{"compound": "SrAu2Ge2", "space_group": "I4/mmm", "measured": "a = 4.51, c = 10.35 Å (ThCr2Si2 type, X-ray diffraction)", "method": "r²SCAN", "cell length a [Å]": 4.543, "c [Å]": 10.391}
{"compound": "NbRh", "space_group": "#51", "method": "RPBE", "remark": "the lattice has imaginary phonons at 295 K in one or more functionals", "cell length a [Å]": 13.8285, "unit-cell parameter b [Å]": 2.8754, "c [Å]": 4.8762}
{"compound": "cubic (zinc blende) AlN with compensating V_cation and V_N at 4.17% and 4.17% of their respective sublattices", "system": "Al46N46 supercell, cell shape and volume relaxed to zero stress", "method": "r²SCAN", "cell length a [Å]": 4.388}
{"compound": "SrTiO3–LaAlO3 perovskite superlattice with (111) orientation", "system": "cation planes per layer: 3 and 1 alternating, stress: 0, space group: P1, axes: pseudocubic, a ≤ b ≤ c", "method": "LDA", "remark": "not checked against measurements", "a-axis length [Å]": 3.817, "unit cell parameter b [Å]": 3.817, "c [Å]": 3.847, "V/f.u. [Å³]": 56.04, "mean bridging-anion bond angle between neighbouring octahedra [°]": 170.0, "maximum lattice angle deviation from 90° [°]": 0.1}
{"compound": "(Ga, W) co-doped rutile TiO2 with 2 Ga and 1 W on Ti sites in 8 formula units", "system": "lowest-energy arrangement identified, zero stress, space group C2, ideal rutile cell setting with a ≤ b", "method": "r2SCAN+rVV10", "remark": "not checked against measurements", "a-axis length [Å]": 4.590, "unit cell parameter b [Å]": 4.590, "c [Å]": 2.961, "V/f.u. [Å³]": 31.19, "maximum lattice angle deviation from 90° [°]": 1.1}
{"compound": "polar Pca2₁ HfO2 containing Ni on 9.38% of cation sites together with compensating O-site vacancies on 4.69% of O sites", "system": "fully relaxed, single Hf29Ni3O61 SQS", "method": "LDA", "remark": "not checked against measurements", "cell length a [Å]": 5.146, "b-axis lattice parameter [Å]": 4.965, "lattice parameter c [Å]": 4.995}
{"compound": "Cu3Au-type ScIr3", "method": "PBEsol", "cell length a [Å]": 3.896}
{"compound": "ullmannite-type PdSbSe", "measured": "a = 6.323 Å", "method": "r²SCAN", "cell length a [Å]": 6.390}
{"compound": "LuPtIn", "space_group": "#189", "method": "r²SCAN", "cell length a [Å]": 7.578, "c [Å]": 3.758}
{"compound": "Y-doped zinc-blende GaN (16.7% of cations replaced)", "system": "fully relaxed, single Ga40Y8N48 SQS", "method": "r2SCAN+rVV10", "remark": "not checked against measurements", "cell length a [Å]": 4.613}
{"compound": "layered hexagonal (held flat) Al0.75Sc0.25N with Ga on 8.33% of the cation sites", "system": "clamped to the wurtzite phase's (0001) plane at +2% biaxial strain, one quasi-random Al32Sc12Ga4N48 cell", "method": "LDA", "remark": "not checked against measurements", "cell length a [Å]": 3.268, "lattice parameter c [Å]": 4.357}
{"compound": "Zn+Hf co-substituted rocksalt AlN (cation-site fractions: 16.7% Zn, 16.7% Hf)", "system": "fully relaxed, single Al32Zn8Hf8N48 SQS", "method": "PBEsol", "remark": "not checked against measurements", "cell length a [Å]": 4.202}
{"compound": "Zn and Ti co-doped wurtzite GaN (8.33% and 8.33% of cation sites, respectively)", "system": "(0001) film, biaxial strain ε = -2%, one quasi-random cation arrangement in a Ga40Zn4Ti4N48 cell", "method": "LDA", "remark": "not checked against measurements", "cell length a [Å]": 3.106, "lattice parameter c [Å]": 5.199}
{"compound": "Gd-doped layered hexagonal AlN (16.7% of cation sites, layers held flat)", "system": "fully relaxed, single Al40Gd8N48 SQS", "method": "r²SCAN", "remark": "not checked against measurements", "cell length a [Å]": 3.420, "lattice parameter c [Å]": 4.401}
{"compound": "a (110) superlattice of perovskite SrTiO3 and BaTiO3", "system": "2 and 2 cation planes in turn, stress-free, space group Pc, pseudocubic axes a ≤ b", "method": "r2SCAN+rVV10", "remark": "not checked against measurements", "a-axis length [Å]": 3.955, "unit cell parameter b [Å]": 3.955, "c [Å]": 3.943, "V/f.u. [Å³]": 61.67, "mean bridging-anion bond angle between neighbouring octahedra [°]": 173.9, "maximum lattice angle deviation from 90° [°]": 0.2}
{"compound": "polar Pca2₁ Hf0.5Zr0.5O2 containing Sr on 6.25% of cation sites together with compensating O-site vacancies on 3.12% of O sites", "system": "(001) film, biaxial strain ε = -2%, one quasi-random cation arrangement in a Hf15Zr15Sr2O62 cell", "method": "PBEsol", "remark": "not checked against measurements", "cell length a [Å]": 5.160, "b-axis lattice parameter [Å]": 4.939, "lattice parameter c [Å]": 5.178}
{"compound": "layered hexagonal (held flat) GaN with Sc on 41.7% of the cation sites", "system": "stress-free, one quasi-random Ga28Sc20N48 cell", "method": "r²SCAN", "cell length a [Å]": 3.492, "lattice parameter c [Å]": 4.533}
{"compound": "silicon carbide", "space_group": "#216", "measured": "a = 4.349 Å (β (cubic))", "method": "r²SCAN", "cell length a [Å]": 4.355}
{"compound": "Ce-substituted Pca2₁ Hf0.5Zr0.5O2, 6.25% of cation sites", "system": "(001) film, biaxial strain ε = 0%, one quasi-random cation arrangement in a Hf15Zr15Ce2O64 cell", "method": "LDA", "remark": "not checked against measurements", "cell length a [Å]": 5.215, "b-axis lattice parameter [Å]": 5.025, "lattice parameter c [Å]": 5.043}
{"compound": "12-formula-unit anatase TiO2 cell containing 1 Pb_Ti and 1 oxygen vacancy (V_O)", "system": "relaxed to zero stress, lowest-energy configuration sampled, SG P1, axes as in ideal anatase, a ≤ b", "method": "LDA", "remark": "not checked against measurements; the anatase cell is partly reconstructed", "a-axis length [Å]": 3.445, "unit cell parameter b [Å]": 3.693, "c [Å]": 10.759, "V/f.u. [Å³]": 34.18, "maximum lattice angle deviation from 90° [°]": 2.8}
{"compound": "wurtzite AlN with Hf on 6.25% of the cation sites and compensating vacancies on 2.08% of the cation sites", "system": "(0001) film at -3% biaxial strain, one quasi-random Al44Hf3N48 cell", "method": "PBEsol", "remark": "not checked against measurements", "cell length a [Å]": 3.053, "lattice parameter c [Å]": 5.102}
{"compound": "polar orthorhombic (Pca21) HfO2 with Sn on 6.25% of the cation sites and uncompensated vacancies on 3.12% of the O sites", "system": "stress-free, one quasi-random Hf30Sn2O62 cell", "method": "LDA", "remark": "not checked against measurements", "cell length a [Å]": 5.200, "b-axis lattice parameter [Å]": 4.962, "lattice parameter c [Å]": 5.017}
{"compound": "perovskite SrHfO3 with 1 Ga for Hf and 1 Ta for Hf in 8 formula units", "system": "lowest arrangement found, stress-free, space group P-1, pseudocubic axes a ≤ b ≤ c", "method": "PBEsol", "remark": "not checked against measurements", "a-axis length [Å]": 4.036, "unit cell parameter b [Å]": 4.039, "c [Å]": 4.047, "V/f.u. [Å³]": 65.97, "mean bridging-anion bond angle between neighbouring octahedra [°]": 158.8, "maximum lattice angle deviation from 90° [°]": 0.2}
{"compound": "Zn+Ta co-substituted rocksalt GaN (cation-site fractions: 8.33% Zn, 4.17% Ta)", "system": "fully relaxed, single Ga42Zn4Ta2N48 SQS", "method": "PBEsol", "remark": "not checked against measurements", "cell length a [Å]": 4.244}
{"compound": "BaPd", "space_group": "#63", "system": "axes a < c < b", "method": "PBEsol", "cell length a [Å]": 4.358, "unit-cell parameter b [Å]": 11.586, "c [Å]": 4.579}
{"compound": "Gd-doped zinc-blende GaN (33.3% of cations replaced)", "system": "fully relaxed, single Ga32Gd16N48 SQS", "method": "r2SCAN+rVV10", "remark": "not checked against measurements", "cell length a [Å]": 4.756}
{"compound": "Ti-substituted Pca2₁ HfO2, 12.5% of cation sites", "system": "(111) film, biaxial strain ε = 0%, one quasi-random cation arrangement in a Hf28Ti4O64 cell", "method": "LDA", "remark": "not checked against measurements", "cell length a [Å]": 5.159, "b-axis lattice parameter [Å]": 4.933, "lattice parameter c [Å]": 4.966}
{"compound": "Ca+Si co-substituted rocksalt AlN (cation-site fractions: 16.7% Ca, 16.7% Si)", "system": "fully relaxed, single Al32Ca8Si8N48 SQS", "method": "r²SCAN", "remark": "not checked against measurements", "cell length a [Å]": 4.268}
{"compound": "perovskite PbHfO3", "system": "stress-free, space group R3c, pseudocubic axes a ≤ b ≤ c", "method": "LDA", "remark": "this method missed its lab check", "a-axis length [Å]": 4.085, "unit cell parameter b [Å]": 4.085, "c [Å]": 4.085, "V/f.u. [Å³]": 68.18}
{"compound": "Gd-doped zinc-blende GaN (16.7% of cations replaced)", "system": "fully relaxed, single Ga40Gd8N48 SQS", "method": "r²SCAN", "remark": "not checked against measurements", "cell length a [Å]": 4.634}
{"compound": "polar Pca2₁ Hf0.5Zr0.5O2 containing Zn on 9.38% of cation sites together with compensating O-site vacancies on 4.69% of O sites", "system": "fully relaxed, single Zr15Hf14Zn3O61 SQS", "method": "LDA", "remark": "not checked against measurements", "cell length a [Å]": 5.152, "b-axis lattice parameter [Å]": 4.998, "lattice parameter c [Å]": 5.025}
{"compound": "B1 MgO with 2 substitutional Be on the Mg sublattice per 16-formula-unit supercell", "system": "single quasirandom P1 structure, (111) thin film at a biaxial misfit strain of -2%, pseudocubic lattice parameters a ≤ b ≤ c", "method": "PBEsol", "remark": "not checked against measurements", "a-axis length [Å]": 4.139, "unit cell parameter b [Å]": 4.139, "c [Å]": 4.143, "V/f.u. [Å³]": 17.74, "maximum lattice angle deviation from 90° [°]": 1.0}